Computed values

Within r2SCAN, Ni3Sn-type MoRh$_{3}$ is found to have a volume of 14.0 Å^3/atom. As measured, it has a volume of 14.02 Å³/atom (diffraction).
Within MACE-MPA-0 (machine-learned potential), ordered In$_{2.5}$Ga$_{0.5}$Te$_{2}$ (C2/m, no. 12) is found to have a v$_{t}$ (polycrystal) of 1.528 km/s and an elastic Debye temperature θ$_{D}$ of 161.0 K.
Within PBEsol, vanadium copper carbide (V$_{2}$Cu$_{2}$C) (R$\bar{3}$m, no. 166) (constrained to the V$_{2}$Pd$_{2}$C lattice) is found to have a density of electronic states g(E) within roughly 0.2 eV on either side of the Fermi level of 0.831 states/eV per atom, an intraband plasma frequency ω$_{p}$ (isotropic average) of 3.535 eV, an intraband plasma energy for polarisation parallel to the basal plane of 3.612 eV, an ω$_{p}$ ∥ c of 3.377 eV, a direction-averaged ρλ of 10.67 10⁻¹⁶ Ω m² and a (ρλ)_ab of 9.813 10⁻¹⁶ Ω m².
Within r2SCAN, Pt2CuSi (P4/mmm) (on the lattice of Rh2CuSi) is found to have a (ρλ)_ab of 9.847 10⁻¹⁶ Ω m² and a ρλ along the c-axis of 9.194 10⁻¹⁶ Ω m².
Within PBEsol, BaGaAlSe4 (P4/nbm) (-0.75% biaxial strain in the (001) plane) (remark: without LO-TO splitting) is found to have a top zone-centre optical mode of 390 cm⁻¹.
TiV$_{2}$Mo$_{9}$ intermetallic (Immm, no. 71) was studied in PET-MAD-S 1.6 (machine-learned potential), where its E$_{f}$ equals -0.13 eV per atom.
gallium aluminum phosphide (Ga$_{2}$AlP$_{3}$) (C222$_{1}$, no. 20) was studied in PET-OMat-S (machine-learned potential), where its E$_{f}$ equals -0.49 eV per atom.
InGaB$_{2}$As$_{3}$Sb (Cm, no. 8) was studied in PET-OMAD-S (machine-learned potential), where its bulk modulus equals 79 GPa.
ordered AuBr$_{1.5}$Cl$_{0.5}$ (Pm, no. 6) (pressurized to 4 GPa) was studied in rVV10 (remark: doubtful), where its density of electronic states g(E) within roughly 0.2 eV on either side of the Fermi level equals 0.547 states/eV per atom.
Within PET-OMat-S (machine-learned potential), MgRuNiAl intermetallic (F$\bar{4}$3m, no. 216) is found to have an E$_{f}$ of -0.36 eV per atom.
Rb$_{2}$Mg$_{2}$H$_{4}$ClF (I4/mmm, no. 139) was studied in PBEsol, where its effective mass of electrons equals 0.37 m_0.
Ga$_{2}$CO (P$\bar{4}$m2, no. 115) was studied in HISS, where its calculated band-gap energy equals 2.33 eV.
barium magnesium sulfide (BaMg$_{2}$S$_{3}$) (P$\bar{3}$m1, no. 164) was studied in r2SCAN (remark: without LO-TO splitting), where its top zone-centre optical mode equals 349 cm⁻¹.
Within PBEsol, Sn$_{3}$As$_{2}$S$_{6}$ (P$\bar{3}$, no. 147) is found to have a volume of 24.6 Å^3/atom.
Within SevenNet-0 (machine-learned potential), Li2AgPSeS3 (Cm, No. 8) is found to have a polycrystalline shear modulus in the Voigt-Reuss-Hill approximation of 9.62 GPa, a Young's modulus (Voigt–Reuss–Hill average) of 26.01 GPa, a highest Γ-point phonon frequency of the simulation cell of 443.6 cm⁻¹, an energy relative to the composition-weighted average of Li$_{2}$AgPS$_{4}$ and Li$_{2}$AgPSe$_{4}$ in their I$\bar{4}$2m forms of 1.827 meV per atom, a ν$_{H}$ of 0.352 and a longitudinal wave velocity of the polycrystalline aggregate of 3.642 km/s.
Within N12, Li2SOH2 (Pmn21) is found to have an average high-frequency dielectric constant of 2.947 and an orientationally averaged refractive index in the long-wavelength limit of 1.717.
zirconium hafnium oxide (ZrHf$_{2}$O) (Cmmm, no. 65) was studied in MACE-MPA-0 (machine-learned potential), where its highest Γ-point phonon frequency of the simulation cell equals 365.9 cm⁻¹.
Within PBEsol, K2TaNbO6 (R3m) is found to have a volume of 12.7 Å^3/atom.
Within HSE06, GdZn$_{2}$Al$_{2}$ intermetallic (I4/mmm, no. 139) is found to have a minimum optical phonon frequency ω$_{min}$ at the Γ point (imaginary modes negative) of 84.85 cm⁻¹.
silver thallium bismuth oxide (Ag$_{3}$Tl$_{2}$BiO$_{6}$) (C2/m, no. 12) (+1.6% equibiaxial strain in (100)) was studied in PBE0-1/3+SOC, where its calculated band-gap energy equals 3.37 eV.
Within HSE06, rock-salt magnesium oxide is found to have a calculated band-gap energy of 6.59 eV. Experiment gives it a band gap of 7.7 eV (direct, optical).
Within PBEsol, Ga$_{6}$P$_{3}$As$_{2}$Sb (P3m1, no. 156) is found to have an elastic tensor component C$_{44}$ of 34.92 GPa, a ν$_{H}$ of 0.247, a Vickers hardness predicted by an empirical model of 6.508 GPa, a longitudinal wave velocity of the polycrystalline aggregate of 5.134 km/s, a v$_{t}$ (polycrystal) of 2.976 km/s and an elastic Debye temperature θ$_{D}$ of 349.6 K.
LiAg$_{2}$SbS$_{4}$ (I$\bar{4}$, no. 82) (+0.5% [110] uniaxial strain) was studied in HSE06, where its volume equals 23.6 Å^3/atom.
rubidium azide (R$\bar{3}$m, no. 166) was studied in WC, where its volume equals 23.7 Å^3/atom.
LaTi$_{2}$Ga$_{4}$ intermetallic (I4/mmm, no. 139) was studied in PBEsol, where its calculated band-gap energy equals 0.00 eV.
Within PBEsol, D022 VNi$_{3}$ (-1.5% equibiaxial strain in (001)) (remark: without LO-TO splitting) is found to have a top zone-centre optical mode of 296 cm⁻¹.
Within HSE06, Nb$_{2}$Mn$_{3}$Sn intermetallic (R$\bar{3}$m, no. 166) (remark: doubtful) is found to have a volume of 17.7 Å^3/atom.
magnesium boron nitride (P6$_{3}$/mmc, no. 194) was studied in HSE06, where its calculated band-gap energy equals 2.59 eV.
Sn2HfSiO8 (Cmm2) was studied in PBEsol, where its v$_{t}$ (polycrystal) equals 3.925 km/s and its elastic Debye temperature θ$_{D}$ equals 584.2 K.
lutetium titanate (C2/m, no. 12) (-3% [001] uniaxial strain) was studied in PBEsol (remark: without LO-TO splitting), where its top zone-centre optical mode equals 852 cm⁻¹.
AlB$_{3}$N$_{4}$ (Cm, no. 8) (+1.6% [100] uniaxial strain) was studied in GFN1-xTB (tight binding) (remark: doubtful: it relaxed to a cell whose proportions differ from the given one's by over 8%), where its strain energy equals 0.537 meV per atom and its uniaxial stress σ (positive in tension) equals 1.099 GPa.
Within HSE06, tin silicide (SnSi$_{5}$) (P2/m, no. 10) is found to have a calculated band-gap energy of 0.50 eV.